Computed values

Compound  Symmetry  Case  Functional  Remark  Result  experiment
MnPtF6  R-3  -  r2SCAN+rVV10  -  net spin moment 0.0 μB/atom  -
FeGa3O6  Cm  -  DFT-r2SCAN  -  density 5.61 g/cm³; cohesive energy per atom 4.92 eV atom⁻¹  -
LaAuIn  P-6m2  -  DFT-r2SCAN  -  shear modulus G 29 GPa; modulus of elasticity in tension 77 GPa  -
RbCr2F6  No. 19  -  r2SCAN+U  -  mean atomic volume 17 Å³ per atom  -
TlHgCl3  No. 62  -  r2SCAN+rVV10  -  density 6.34 g/cm³; decomposition energy ΔE_d (compound minus competing phases) -15 meV/atom; cohesive energy per atom 2.43 eV atom⁻¹  -
Bi2UO6  No. 164  -  DFT-HSE06  -  computed band gap E_g 2.9 eV  -
Sr2AuSb  No. 225  -  r2SCAN+rVV10  -  density 6.82 g/cm³; decomposition energy ΔE_d (compound minus competing phases) 16 meV/atom; cohesive energy per atom 3.68 eV atom⁻¹  -
K2FeBeH6  No. 164  -  DFT-r2SCAN  -  mean atomic volume 11 Å³ per atom  -
CrRh  No. 194  -  DFT-r2SCAN  -  largest local moment 3.00 Bohr magnetons; energy by which FM order is favored over the best competing order -490 meV per magnetic atom  -
Na4NiSbO6  C2  -  r2SCAN+U  the magnetic order is undecided  net spin moment 0.1 μB/atom  -
ThCrH8  No. 38  -  DFT-PBE  -  net spin moment 0.0 μB/atom  -
Ca4SeS3  P2/c  -  r2SCAN+rVV10  -  density 2.95 g/cm³; decomposition energy ΔE_d (compound minus competing phases) 7 meV/atom; cohesive energy per atom 5.04 eV atom⁻¹  -
Cu7O8  No. 71  -  DFT-r2SCAN  -  mean atomic volume 12 Å³ per atom  -
Rb3YF6  No. 225  -  DFT-r2SCAN  -  density 3.49 g/cm³; decomposition energy ΔE_d (compound minus competing phases) 66 meV/atom; cohesive energy per atom 4.67 eV atom⁻¹  -
RbLa3O4F2  No. 164  -  DFT-HSE06  -  computed band gap E_g 4.8 eV  -
La5Pt3  No. 140  -  DFT-PBE  -  enthalpy of formation -0.9 eV atom⁻¹  -
Cu2SnTe3  No. 9  -  DFT-HSE06  -  computed minimum direct band gap 0.44 eV; density 5.99 g/cm³  Cu2SnTe3 (cubic, F-43m): density = 6.23 g/cm³
GeI2  No. 227  start: r²SCAN  GW (G0W0 from r2SCAN)  -  computed band gap E_g 3.2 eV  GeI2 (P-3m1): band gap = 2.59 eV (optical measurement)
USiS  No. 129  -  DFT-r2SCAN  -  density 8.14 g/cm³; decomposition energy ΔE_d (compound minus competing phases) 52 meV/atom; cohesive energy per atom 5.52 eV atom⁻¹; density of states at the Fermi energy 1.02 per eV per atom  density = 8.42 g/cm³ (tetragonal, calculated from X-ray cell)
WOF2  No. 46  -  r2SCAN+rVV10  -  net spin moment 0.0 μB/atom  -
NbSiAs  No. 129  -  DFT-PBE  -  enthalpy of formation -0.6 eV atom⁻¹  -
NaLaMn2Si2  No. 99  -  DFT-r2SCAN  -  mean atomic volume 21 Å³ per atom  -
TiCoAuAl  No. 216  -  DFT-r2SCAN  -  enthalpy of formation -0.4 eV atom⁻¹  -
AgIn5Se8  No. 111  -  DFT-r2SCAN  -  enthalpy of formation -0.6 eV atom⁻¹  -